We ran r2SCAN on the Tl-Bi compound Tl7Bi [I4/mmm] and found that its density ρ is 11.12 g/cm³, its formation energy with respect to competing phases is 2 meV per atom, its cohesion energy is 2.12 eV per atom and its electronic DOS g(EF) is 0.44 per eV per atom.
When Mn6Co5Ge [Pmmm] is calculated with r2SCAN, the density ρ is 8.06 g/cm³, the formation energy with respect to competing phases is 46 meV per atom, the cohesion energy is 4.10 eV per atom and the electronic DOS g(EF) is 0.33 per eV per atom.
When lithium manganese iridium hydride (LiMnIrH6) [Cm] is calculated with r2SCAN, the maximum magnetic moment on an individual atom is 4.01 μB, the Js is 0.00 T and the energy of the lowest non-ferromagnetic order relative to the ferromagnetic state is -34.7 meV per magnetic atom.
We ran AFQMC on cohesion (with the RPA's size correction) on TiSn(BO3)2 [R-3] and found that its AFQMC cohesive energy is 6.163 eV per atom and its fraction of the cohesive energy due to electron correlation is 35 %.
When trirutile WCr2O6 is calculated with HSE06, the theoretical energy gap is 2.89 eV.
When NdNiRu [Imma] is calculated with PBEsol+DMFT at 600 K with a fixed double counting, paramagnetic (remark: 4f levels left out; 4f moments left out), the theoretical paramagnetic-phase band gap from dynamical mean-field theory is 0.0 eV, the DMFT mass enhancement is 1.28, the Sommerfeld coefficient γ per formula unit from DMFT is 8.1 mJ/(mol K²), the instantaneous local moment (DFT+DMFT) is 1.528 μB and the DMFT persistent local moment is 0.10 μB.
We ran r2SCAN on potassium telluride (K2Te) [Fm-3m] and found that its G is 7 GPa and its Young's modulus (Y) is 18 GPa.
We ran r2SCAN+U on barium manganese oxide (Ba8Mn8O23) [Amm2] and found that its E_f is -2.55 eV per atom.
We ran r2SCAN on strontium bismuth oxide (SrBi2O6) [P-31m] and found that its volume is 16.1 Å³ per atom. When it is measured, the volume is 15.77 Å³/atom (diffraction).
When copper zinc gallium telluride (CuZn2GaTe4) [I-4] is calculated with r2SCAN, the G is 27 GPa and the Young's modulus (Y) is 68 GPa.
When orthorhombic MgKCl3 is calculated with diffusion Monte Carlo on cohesion (with LDA's fixed nodes, against r2SCAN), the DMC correction to the cohesive energy is 0.02 eV per atom.
We ran r2SCAN on the (10-14) surface plane of barium strontium oxide (BaSrO2) [R-3m] and found that its ionisation energy is 3.50 eV.
When the (10-13) surface plane of calcium gold phosphide (CaAuP) [P63/mmc] is calculated with r2SCAN, the specific surface energy is 0.89 J/m².
We ran r2SCAN on the Sc-Ni-Au compound ScNi4Au [F-43m] (remark: the magnetic order is undecided) and found that its magnetic moment is 0.21 μ_B/atom.
We ran HSE06 on sodium lanthanum ruthenium oxide (NaLa2RuO6) [P21/c] and found that its theoretical direct band gap is 2.82 eV.
We ran HSE06 on strontium lanthanum scandium oxide (SrLa2Sc2O7) [P42/mnm] and found that its E_f is -3.52 eV per atom.
We ran r2SCAN on Ti2C [R-3m] and found that its bulk modulus B0 is 143 GPa.
We ran r2SCAN+U on ScTiO3 [R-3] and found that its G is 58 GPa and its Young's modulus (Y) is 158 GPa.
When the Y-Ni-Rh compound Y6Ni2Rh [Immm] is calculated with r2SCAN, the density ρ is 5.82 g/cm³, the formation energy with respect to competing phases is 37 meV per atom, the cohesion energy is 4.75 eV per atom and the electronic DOS g(EF) is 0.79 per eV per atom.
When scandium vanadium carbide (Sc2V2C3) [P4/mmm] is calculated with r2SCAN, the E_f is -0.35 eV per atom.
When bismuth indium telluride (BiInTe) [Pnma] is calculated with HSE06 with spin-orbit coupling, the theoretical energy gap is 0.35 eV.
When yttrium aluminum carbide (Y5Al3C4) [P4/mbm] is calculated with r2SCAN, the E_f is -0.52 eV per atom.
We ran r2SCAN+U on NaCaMnO4 [Cmcm] and found that its maximum magnetic moment on an individual atom is 1.51 μB, its Js is 0.00 T and its energy of the lowest non-ferromagnetic order relative to the ferromagnetic state is -1 meV per magnetic atom.
When Ge3Te4 [R-3m] is calculated with r2SCAN+rVV10, the G is 8 GPa and the Young's modulus (Y) is 24 GPa.
When hafnium niobium hydride (HfNb2H4) [I41/a] is calculated with the RPA on formation and cohesion (on r2SCAN's orbitals), the RPA atomization energy per atom is 4.46 eV per atom and the RPA energy of formation ΔEf is -0.24 eV per atom.
We ran r2SCAN on AgCrS2 [R3m] and found that its theoretical energy gap is 1.44 eV.
When the Ti-Fe-Al compound Ti2Fe4Al3 [R-3m] (double counting: fixed, bands: r2scan, kelvin: 600) is calculated with r2SCAN+DMFT at 600 K with a fixed double counting, the smaller of the magnetic-ion shares of the valence and conduction band edge states in DMFT, taken as 0 when no gap exists or a wide band sets it is 0.00 % and the site-averaged persistent magnetic moment μ_Fe in DMFT is 0.29 μB.
We ran r2SCAN on the (100) surface plane of B19 CdMg and found that its work function φ is 4.01 eV.
When Na2C2O4 [P21/c] is calculated with HSE06, the theoretical energy gap is 5.18 eV.
We ran r2SCAN on the (30-31) surface plane of titanium silicide (Ti3Si) [P63/mmc] and found that its work function φ is 4.05 eV.
When the (213) surface of Be2SnGeP4 [I-4] is calculated with r2SCAN, the specific surface energy is 1.12 J/m².
When zirconium titanium silicide (Zr3Ti2Si3) [P63/mcm] is calculated with derived from r2SCAN and from the RPA on formation and cohesion (on r2SCAN's orbitals), the absolute difference between the RPA and DFT formation energies is 0.044 eV per atom.